Calculations on TlCdSbBr6 (P312) with HSE06 yield a cell volume per atom of 37 A^3/atom. With PBEsol, we obtain for InGa6N3As4 (R3m) a D(E) averaged from about 0.4 eV below to about 0.4 eV above EF of 0.087 states/eV per atom. With HISS, we obtain for GeNi3S4 (Pmm2) a D(E) averaged from about 0.2 eV below to about 0.2 eV above EF of 0.312 states/eV per atom. With PET-MAD-S 1.6 (machine-learned potential), we obtain for Ag2Cu3 (I4/mmm) a cell volume per atom of 14 A^3/atom. With OFR2, we obtain for CrB-type niobium monoboride (Cmcm) a cell volume per atom of 11 A^3/atom. Experiment gives it a volume of 11.39 Å³/atom (diffraction). With PBEsol, we obtain for AgCuGeHgSe4 (Ama2) (+2.4% [100] uniaxial strain) a cell volume per atom of 25 A^3/atom. Calculations on AgAuZn2 (P4/mmm) with PBEsol yield a unit-cell edge length a of 3.133 Å, a length of lattice vector c of 6.218 Å, a theoretical density of 11.85 g/cc and an average nearest-neighbor distance of 2.702 Å. With GFN1-xTB (tight binding), we obtain for titanium nitride a cell volume per atom of 9 A^3/atom. Experimentally, it has a volume of 9.49 Å³/atom (diffraction). Calculations on Cr3Sn (Pm-3n) with r2SCAN yield a D(E) averaged from about 0.2 eV below to about 0.2 eV above EF of 0.892 states/eV per atom, a Hill shear modulus of 99.89 GPa, a Young's modulus (Voigt–Reuss–Hill average) of 259.5 GPa, a single-crystal elastic constant C11 of 370.4 GPa, a single-crystal elastic constant C12 of 137.2 GPa and a single-crystal elastic constant C44 of 90.07 GPa. With PBEsol, we obtain for Co3Eu2RuSi4 (C222) a D(E) averaged from about 0.2 eV below to about 0.2 eV above EF of 1.171 states/eV per atom, an electron spin polarization in an energy window around EF of 61.99 % and a maximum atom-resolved spin moment of 6.599 μ_B. Calculations on Ga2S2Se (R-3m) with r2SCAN (remark: doubtful: it includes the strain energy of another functional's geometry) yield a formation energy per atom of -0.6 eV per atom. With MACE-MPA-0 (machine-learned potential), we obtain for Ag5CuO2Te (P4/mmm) a Hill shear modulus of 4.63 GPa, a Young's modulus (Voigt–Reuss–Hill average) of 13.54 GPa, a single-crystal elastic constant C11 of 77.52 GPa, a single-crystal elastic constant C12 of 46.57 GPa, a single-crystal elastic constant C13 of 51.06 GPa and a single-crystal elastic constant C33 of 66.31 GPa.